Simulation summary

* lead diiodide, sheet: PBE0@PBE conduction band minimum below the vacuum level 3.35 eV
* aragonite calcium carbonate: GLLB-SC average electron effective mass 1.39 m₀
* MgZn2O3 (space group P3m1, no. 156), under biaxial strain of +3% in the (0001) plane: PET-OMAD-S (machine-learned potential) atomic volume 12.1 Å³/atom
* Au2SnCO (space group Amm2, no. 38): MACE-MPA-0 (machine-learned potential) atomic volume 17.7 Å³/atom
* ZrTaCu2 (space group P4mm), at 4 GPa: DFT-PBEsol N(E) within ~0.4 eV of E_F 0.864 states/eV per atom
* ZnTlGaO4 (space group R3m), +1.5% biaxial strain in the (10-10) plane: DFT-PBEsol strain energy per atom 3.204 meV/atom, half-trace of the in-plane stress tensor (compression negative) 2.937 GPa
* ferrous carbonate (space group R-3c, no. 167), at 5 gigapascals: LAK magnetic moment per atom 0.80 Bohr magnetons per atom
* magnesium silicon nitride (space group R3m, no. 160): DFT-PBEsol G_H 81.45 GPa, VRH Young's modulus 208.8 GPa, elastic stiffness c11 309.6 GPa, elastic stiffness c12 106.3 GPa, elastic stiffness c13 62.06 GPa; vs measured: MgSiN2 (Pna21): shear modulus 113 GPa (powder), Young's modulus 281 GPa (ceramic)